First-principles data

AlCo₇RuTa₃ (P3m1, trigonal) by DFT-r2SCAN → magnetic moment 1.00 Bohr magnetons per atom
Cs₃F₄K (R3m, rhombohedral) by AM05 → directionally averaged hole effective mass (harmonic mean) 1.957 m₀
C₄SiTa₂Ti (R3m, rhombohedral) by PBEsol+DMFT → maximum dynamically screened moment of a d shell in the paramagnetic state 0.063 μ_B, highest instantaneous on-site magnetic moment of the d electrons 1.486 μ_B, quasi-particle mass in units of the bare band mass 1.025
HfMg₂N₄Ti (P1, triclinic) by PET-OMAD-S (machine-learned potential) → E_f -1.54 eV atom⁻¹
Al₃Co₄Si (P4/mmm, tetragonal), at 10 GPa by SevenNet-0 (machine-learned potential) → average volume per atom 10.9 Å³/atom
rocksalt stannous telluride, under uniaxial strain of -1.6% in the [001] direction by HSE12 → average volume per atom 31.5 Å³/atom; vs experiment: unstrained SnTe (Fm-3m): volume = 31.11 Å³/atom (diffraction)
galena (lead monosulfide) (Fm3̄m, cubic), (110) in-plane biaxial strain of +1% by DFT-PBEsol (remark: without LO-TO splitting) → highest phonon wavenumber at q = 0 (without LO–TO splitting) 73 cm^-1; vs experiment: unstrained PbS (Fm-3m): highest zone-centre phonon = 65 cm⁻¹ (at 300 K)
C6H11F6N2P (P21/c), at 2 GPa by r2SCAN+D3(BJ) → a-axis length 8.256 Å, length of lattice vector c 13.00 Å, mass per unit volume 1.964 g/cc, average nearest-neighbor distance 1.243 Å, shortest C–neighbor distance in the first coordination shell 1.071 Å, maximum distance from C to its first-shell neighbors 1.089 Å; vs experiment: C6H11F6N2P (P21/c): a = 8.757, b = 9.343, c = 13.701 Å (single crystal, 295 K, single-crystal X-ray diffraction, on the paper's own axes)